{"formula": "CoCuAl2", "sg": "I4/mmm", "case": "+2% [110] uniaxial strain", "xc": "r²SCAN", "a-axis length [Å]": 4.062, "cell length c [Å]": 11.72, "calculated density [g/cm³]": 6.063, "average nearest-neighbour interatomic distance [Å]": 2.468, "minimum first-shell coordination distance d_min of Al [Å]": 2.457, "distance from aluminum to the furthest atom in its first coordination sphere [Å]": 2.930}
{"formula": "Ge3Si", "sg": "C2/m", "case": "+1% [100] uniaxial strain", "xc": "r²SCAN", "a-axis length [Å]": 26.25, "cell length b [Å]": 3.966, "cell length c [Å]": 6.860, "calculated density [g/cm³]": 4.593, "average nearest-neighbour interatomic distance [Å]": 2.416, "minimum first-shell coordination distance d_min of Si [Å]": 2.376}
{"formula": "Mg3LiAg2", "sg": "P4/mmm", "xc": "r²SCAN", "a-axis length [Å]": 3.366, "cell length c [Å]": 9.731, "calculated density [g/cm³]": 4.451, "average nearest-neighbour interatomic distance [Å]": 2.865}
{"formula": "C8H18N2O4", "sg": "C2/m", "case": "at a pressure of 4.5 GPa", "xc": "r²SCAN+D3(BJ)", "a-axis length [Å]": 13.15, "cell length b [Å]": 6.114, "cell length c [Å]": 5.488, "calculated density [g/cm³]": 1.591, "average nearest-neighbour interatomic distance [Å]": 1.113, "minimum first-shell coordination distance d_min of H [Å]": 1.053, "observed": "C8H18N2O4 (C2/m): a = 13.17, b = 7.182, c = 5.798 Å (single crystal, 298 K, single-crystal X-ray diffraction, on the paper's own axes)"}
{"formula": "UCo2Si2", "sg": "Fmmm", "case": "+2% biaxial strain in the (001) plane", "xc": "PBEsol", "a-axis length [Å]": 5.527, "cell length b [Å]": 5.532, "cell length c [Å]": 9.247, "calculated density [g/cm³]": 9.681, "average nearest-neighbour interatomic distance [Å]": 2.409, "minimum first-shell coordination distance d_min of Si [Å]": 2.260}
{"formula": "Cu2ZnSiS4", "sg": "Pc", "xc": "HSE06", "a-axis length [Å]": 6.144, "cell length b [Å]": 6.409, "cell length c [Å]": 9.649, "calculated density [g/cm³]": 3.950, "average nearest-neighbour interatomic distance [Å]": 2.205, "angle β between the conventional lattice vectors a and c [degrees]": 129.5, "observed": "a = 6.134 Å (synchrotron powder X-ray diffraction, on the paper's own axes); Cu2ZnSiS4 (β, orthorhombic): density 3.981 g/cm³ (180 K, X-ray density)"}
{"formula": "Ag2CaBr4", "sg": "C2/m", "xc": "r²SCAN", "a-axis length [Å]": 12.86, "cell length b [Å]": 4.391, "cell length c [Å]": 7.640, "calculated density [g/cm³]": 4.533, "average nearest-neighbour interatomic distance [Å]": 2.675, "angle β between the conventional lattice vectors a and c [degrees]": 102.3}
{"formula": "Fe5Pt2PdNi2", "sg": "P4/mmm", "xc": "PBEsol", "a-axis length [Å]": 2.622, "cell length c [Å]": 18.00, "calculated density [g/cm³]": 11.99, "average nearest-neighbour interatomic distance [Å]": 2.539, "minimum first-shell coordination distance d_min of Fe [Å]": 2.479, "distance from iron to the furthest atom in its first coordination sphere [Å]": 2.655}
{"formula": "Cs2BiF6", "sg": "Fm-3m", "xc": "r²SCAN", "a-axis length [Å]": 9.284, "calculated density [g/cm³]": 4.888, "average nearest-neighbour interatomic distance [Å]": 2.393}
{"formula": "CsK2MnO4", "sg": "I-42m", "xc": "HSE06", "a-axis length [Å]": 6.420, "cell length c [Å]": 7.830, "calculated density [g/cm³]": 3.397, "average nearest-neighbour interatomic distance [Å]": 2.122}
{"formula": "NbCr3Al2C2", "sg": "P3m1", "case": "under biaxial strain of -2% in the (0001) plane", "xc": "r²SCAN", "a-axis length [Å]": 2.846, "cell length c [Å]": 13.14, "calculated density [g/cm³]": 5.886, "average nearest-neighbour interatomic distance [Å]": 2.147, "minimum first-shell coordination distance d_min of C [Å]": 1.928, "distance from carbon to the furthest atom in its first coordination sphere [Å]": 2.172}
{"formula": "SrLu2HfO6", "sg": "R-3", "case": "under biaxial strain of -1% in the (0001) plane", "xc": "HSE06", "a-axis length [Å]": 5.811, "cell length c [Å]": 15.13, "calculated density [g/cm³]": 8.016, "average nearest-neighbour interatomic distance [Å]": 2.141, "minimum first-shell coordination distance d_min of Sr [Å]": 2.490, "distance from strontium to the furthest atom in its first coordination sphere [Å]": 2.490}
{"formula": "K3AuSn4", "sg": "Pmmn", "xc": "HSE06", "a-axis length [Å]": 7.097, "cell length b [Å]": 12.68, "cell length c [Å]": 6.601, "calculated density [g/cm³]": 4.412, "average nearest-neighbour interatomic distance [Å]": 3.058, "minimum first-shell coordination distance d_min of Sn [Å]": 2.803}
{"formula": "NaSbO3", "sg": "Cmcm", "case": "-1% uniaxial strain along [010]", "xc": "r²SCAN", "a-axis length [Å]": 7.638, "cell length b [Å]": 7.640, "cell length c [Å]": 7.769, "calculated density [g/cm³]": 5.648, "average nearest-neighbour interatomic distance [Å]": 2.047, "minimum first-shell coordination distance d_min of Sb [Å]": 1.962, "observed": "unstrained NaSbO3 (R-3): density 4.8 g/cm³ (powder, commercial grade, about 95% pure)"}
{"formula": "Ta6Mo", "sg": "I4/mmm", "case": "at a pressure of 3 GPa", "xc": "r²SCAN", "a-axis length [Å]": 3.253, "cell length c [Å]": 23.11, "calculated density [g/cm³]": 16.05, "average nearest-neighbour interatomic distance [Å]": 2.815, "minimum first-shell coordination distance d_min of Ta [Å]": 2.780, "distance from tantalum to the furthest atom in its first coordination sphere [Å]": 3.383}
{"formula": "Cu2CdSiS2Se2", "sg": "Fmm2", "xc": "PBEsol", "a-axis length [Å]": 7.828, "cell length b [Å]": 7.868, "cell length c [Å]": 10.54, "calculated density [g/cm³]": 5.008, "average nearest-neighbour interatomic distance [Å]": 2.274}
{"formula": "Ir2TeSeF2", "sg": "P3m1", "case": "P3m1 order with 25% unlike pairs", "xc": "r²SCAN+rVV10", "remark": "doubtful: two programs disagree under rev-vdW-DF2", "a-axis length [Å]": 3.619, "cell length c [Å]": 9.270}
{"formula": "MoPd4", "sg": "I4/m", "case": "under biaxial strain of +2% in the (001) plane", "xc": "r²SCAN", "a-axis length [Å]": 6.339, "cell length c [Å]": 3.753, "calculated density [g/cm³]": 11.49, "average nearest-neighbour interatomic distance [Å]": 2.717, "minimum first-shell coordination distance d_min of Pd [Å]": 2.717, "distance from palladium to the furthest atom in its first coordination sphere [Å]": 2.917}
{"formula": "SnGeSSe", "sg": "P2_1/m", "case": "under biaxial strain of -2% in the (001) plane", "xc": "r²SCAN+rVV10", "a-axis length [Å]": 4.356, "cell length b [Å]": 3.820, "cell length c [Å]": 11.32, "calculated density [g/cm³]": 5.330, "average nearest-neighbour interatomic distance [Å]": 2.517, "minimum first-shell coordination distance d_min of Ge [Å]": 2.435}
{"formula": "Fe4CoSn2", "sg": "R-3m", "xc": "r²SCAN", "a-axis length [Å]": 4.257, "cell length c [Å]": 18.92, "calculated density [g/cm³]": 8.718, "average nearest-neighbour interatomic distance [Å]": 2.494, "minimum first-shell coordination distance d_min of Sn [Å]": 2.632, "distance from tin to the furthest atom in its first coordination sphere [Å]": 3.245}
{"formula": "MgPd4Zn2Ga", "sg": "Cmmm", "case": "at a pressure of 16 GPa", "xc": "r²SCAN", "a-axis length [Å]": 5.640, "cell length b [Å]": 16.98, "cell length c [Å]": 6.636, "calculated density [g/cm³]": 10.20, "average nearest-neighbour interatomic distance [Å]": 2.578, "minimum first-shell coordination distance d_min of Zn [Å]": 2.584}
{"formula": "InBi4Se7", "sg": "P-3m1", "xc": "r²SCAN+rVV10", "a-axis length [Å]": 4.150, "cell length c [Å]": 22.81, "calculated density [g/cm³]": 7.339, "average nearest-neighbour interatomic distance [Å]": 2.878}
{"formula": "W3Se3S2Te", "sg": "Cm", "xc": "r²SCAN+D3(BJ)", "a-axis length [Å]": 5.704, "cell length b [Å]": 9.883, "cell length c [Å]": 6.839, "calculated density [g/cm³]": 8.826, "average nearest-neighbour interatomic distance [Å]": 2.484, "angle β between the conventional lattice vectors a and c [degrees]": 106.9}
{"formula": "Pd2Ni3In2", "sg": "C2/m", "xc": "r²SCAN", "a-axis length [Å]": 8.595, "cell length b [Å]": 3.836, "cell length c [Å]": 6.160, "calculated density [g/cm³]": 10.21, "average nearest-neighbour interatomic distance [Å]": 2.667, "angle β between the conventional lattice vectors a and c [degrees]": 97.88}